DFT results

compound; symmetry; case; functional; remark; result; experimental value
monoclinic Au2Al2Se3Te; C2, #5; -; DFT (PBEsol); doubtful; "mean electronic relative permittivity 10.01; long-wavelength refractive index (mean over directions) 3.164"; -
orthorhombic CoPt3O6; Cmmm, #65; -; SevenNet-0 (machine-learned potential); "not the ground state; without LO-TO splitting"; highest zone-center phonon 686 cm-1; -
rhombohedral MgZn3S2Se2; R3m, #160; -0.5% [0001] uniaxial strain; HSE06 hybrid DFT; -; computed smallest direct gap 2.668 eV; -
trigonal Zn5Hg3S8; P3m1, #156; -; AM05; -; hole mass (harmonic mean over directions) 0.341 m_e; -
CuAlW2O8; C2/c; -; LDA+U; -; electron effective mass 1.62 m_e; -
α2-trititanium aluminide; -; -; optB88-vdW; -; volume 16.5 Å³/atom; volume 16.72 Å³/atom (300 K, diffraction)
Sr2AuAs; R-3m; -; DFT (PBEsol); without LO-TO splitting; highest zone-center phonon 150 cm-1; -
C15 TiCo2; Fd-3m; +1% biaxial strain in the (110) plane; DFT (PBEsol); -; lowest optical phonon at the zone centre (negative if imaginary) -39.68 cm⁻¹; -
trigonal LaPt2ZnSi2; P-3m1, #164; -; r2SCAN meta-GGA; -; "density of states within about 0.2 eV of the Fermi level 0.425 states/eV per atom; Drude plasma energy (mean over directions) 5.270 eV; Drude plasma energy (in the basal plane) 5.773 eV; Drude plasma energy (along c) 4.082 eV; resistivity times mean free path, ρλ (mean over directions) 12.79 10⁻¹⁶ Ω m²; resistivity times mean free path, ρλ (in the basal plane) 11.08 10⁻¹⁶ Ω m²"; -
cubic Ti4O; Pm-3m, #221; -; MACE-MPA-0 (machine-learned potential); without LO-TO splitting; highest zone-center phonon 381 cm-1; -
orthorhombic Ca2Pt2Ga; Immm, #71; -; AM05; -; density of states within about 0.2 eV of the Fermi level 0.423 states/eV per atom; -
C15 TaCr2; -; -; MN12-SX; -; computed band gap 0.00 eV; -